First-principles data

HSE06@PBE predicts that Lu2Si2O7 (space group C2/m, no. 12) has a calculated band gap of 6.67 eV. In experiments on Lu2Si2O7 (C2/m), the optical gap is 7.15 eV (10 K, exciton peak in synchrotron VUV luminescence excitation).
DFT-HSE06 gives a (11-20)-oriented In2Ga2AlSb5 surface (space group R3m, no. 160) (9.0 Å film) a calculated band gap of 1.26 eV.
PBE0@PBE gives the (100) surface of SnSi2Ge3 (space group I-4m2) (4.0 Å film, hydrogen-capped) a calculated band gap of 2.86 eV.
DFT-PBE gives the (110) surface of CoNiGeSi (space group P4mm) (4.4 Å film) a calculated band gap of 0.00 eV.
HSE06@PBE gives BaTa2O6 (space group Pbam, no. 55) a calculated band gap of 4.72 eV. When BaTa2O6 (orthorhombic) is measured, the band gap is 4.1 eV.
HSE06@PBE gives a (110)-oriented Sr2InPO6 surface (space group Fm-3m, no. 225) (5.4 Å film) a calculated band gap of 3.49 eV.
HSEsol gives MgZnO2 (space group P4/mmm) a calculated band gap of 3.34 eV. In the lab, MgZnO2 (alloy, P63mc) shows a band gap of 4.5 eV (film).
DFT-PBEsol predicts that Ni2SiGe (space group Pmc21, no. 26) has a calculated band gap of 0.00 eV.